Simulation summary

Q: What does DFT-r2SCAN give for InAl₂BP₄ in #156 (+1.5% uniaxial strain along [0001])?
A: The energy relative to the unstrained structure is 2.757 meV per atom and the uniaxial normal stress (compression negative) is 3.056 GPa.

Task: estimate the DFT-PBE result for HfSiC₂ in #186 (+1.5% biaxial strain in the (0001) plane) (remark: doubtful).
Answer: εs 16.1

Q: What does DFT-PBEsol give for CoNiGeSi in P21 (+3% uniaxial strain along [010], other dimensions held)?
A: The mean nearest-neighbour distance is 2.355 angstrom, the distance from germanium to the closest atom in its first coordination shell is 2.374 angstrom and the maximum distance from Ge to its first-shell neighbors is 2.865 angstrom.

Q: What does DFT-PBEsol give for a two-dimensional structure of WSSe (-1.5% biaxial strain in its plane) (remark: doubtful)?
A: The valence band maximum below the vacuum level is 5.77 eV.

Q: What does SevenNet-0 (machine-learned potential) give for FePt in #187 (at 8 GPa)?
A: The volume per atom is 13.6 Å³ per atom.
When FePt (P4/mmm) at ambient pressure is measured, the volume is 13.70 Å³/atom (diffraction).

Q: What does MACE-MPA-0 (machine-learned potential) give for LiFeO₂ in #160 (remark: not the ground state)?
A: The frequency of the lowest Γ-point optical mode (negative values denote imaginary frequencies) is 144.4 1/cm.

Task: estimate the GLLB-SC result for Sr₂InVO₆ in #225 (remark: doubtful).
Answer: harmonic mean of the directional hole effective masses 1.544 mₑ

Task: estimate the PBEsol+D3(BJ) result for InGaN₂ in #156 (P3m1 order with 38% unlike pairs) (remark: doubtful: it includes the strain energy of another functional's geometry).
Answer: ΔHf -0.45 eV/atom

Task: estimate the PET-MAD-S 1.6 (machine-learned potential) result for MgSO₄ in #63 (-2.25% uniaxial strain along [010]).
Answer: volume per atom 10.9 Å³ per atom
Measurements on unstrained MgSO4 (Cmcm) find a volume of 11.03 Å³/atom (300 K, diffraction).

Task: estimate the DFT-r2SCAN result for Ag₃Zn₃Ge₂ in #25.
Answer: lattice parameter along the a axis 4.595 angstrom, unit-cell edge length b 5.797 angstrom, cell length c 4.967 angstrom, crystal density 8.345 g/cm3, mean nearest-neighbour distance 2.776 angstrom and distance from zinc to the closest atom in its first coordination shell 2.761 angstrom

Task: estimate the DFT-PBE result for Ca₂Ag₃Ga₃ in #6 (+3% biaxial strain in the (010) plane, other dimensions held).
Answer: density of electronic states g(E) within roughly 0.2 eV on either side of the Fermi level 0.491 states/eV per atom, energy relative to the unstrained structure 12.02 meV per atom and direction-averaged in-plane stress σip (positive for tension) 2.963 GPa

Q: What does HSE06@PBE give for B2 KI?
A: The calculated smallest valence-to-conduction band gap at the same k-point is 4.482 eV.
Measurements on KI (rocksalt, Fm-3m) find a band gap of 6.0 eV.